Calculated properties

When AuHg₂K₃Pb₂ [#12] is calculated with r2SCAN+rVV10, the magnetization M is 0.00 μ_B/atom.
We ran r2SCAN+U on Rb4Ti3F12 [I4/mmm] and found that its volume is 16.0 Å^3/atom.
Experimentally, FeKO8S2 (C2/m) has a density of 2.891 g/cm³ (yavapaiite, calculated from the cell, X-ray cell). We ran r2SCAN+U on FeKO₈S₂ [#12] and found that its crystal density is 2.88 g/cc.
We ran PBE on GaGeMg [#129] and found that its magnetization M is 0.00 μ_B/atom.
We ran r2SCAN on AsCMnNa₃O₃ [#4] and found that its crystal density is 3.09 g/cc, its energy above the convex hull of competing phases is 44 meV/atom and its atomization energy per atom is 4.26 eV per atom.
When TlBO2 [R3] is calculated with r2SCAN, the magnetization M is 0.00 μ_B/atom.
We ran r2SCAN on BF₄Li [#63] and found that its optical dielectric constant calculated with r2SCAN is 1.82.
Measurements on Be3P2 (cubic, Ia-3) find a density of 2.24 g/cm³ (298 K). We ran HSEsol on Be₃P₂ [#137] and found that its calculated min. direct gap is 1.28 eV, its crystal density is 2.28 g/cc and its energy above the convex hull of competing phases is -87 meV/atom.
We ran r2SCAN+rVV10 on SrCdSb2 [Imm2] and found that its energy above the convex hull of competing phases is 4 meV/atom.
When TmTa3O6 [R32] is calculated with r2SCAN, the formation enthalpy is -2.98 eV per atom.
Experimentally, BCdLiO3 (P-1) has a volume of 10.99 Å³/atom (diffraction). When BCdLiO₃ [#2] is calculated with r2SCAN, the volume is 10.9 Å^3/atom.
When NaHfReH6 [F-43m] is calculated with HSE06, the calculated min. direct gap is 3.48 eV.